rhombohedral Hf₄TiCN₄ (space group R3m); MACE-MPA-0 (machine-learned potential); formation energy from the elements -1.7 eV per atom
cubic Ga₃AlN₄ (space group P4̄3m), +0.5% uniaxial strain along [111]; PBEsol; E_strain 0.299 meV/atom; σ (uniaxial, tension positive) 1.852 GPa
cubic perovskite yttrium orthoaluminate (space group Pm3̄m); GW (G₀W₀@PBE); computed bandgap 4.6 eV
ReO3-type aluminum fluoride; LDA; cell volume per atom 11 A^3/atom; vs observed: AlF3 (R-3c): volume = 10.90 Å³/atom (diffraction)
Y2ScInN4 (space group Cm); HSE06; computed minimum direct band gap 2.349 eV
orthorhombic Ag₃Cu₃Sn₂ (space group Pmm2); r²SCAN; density of states within about 0.2 eV of the Fermi energy 0.251 states/eV per atom
tetragonal Mg₂CdZnS₄ (space group I4̄2m); HSE06@PBE; computed bandgap 3.3 eV
monoclinic Cd₂Sn₃O₈ (space group C2/m); PBEsol; crystal density 6.609 g/cc; avg. NN distance r_NN 2.089 Å; length of lattice vector a 10.84 Å; b-axis length 6.320 Å; c lattice constant 5.415 Å; lattice angle β of the conventional cell 106.1 degrees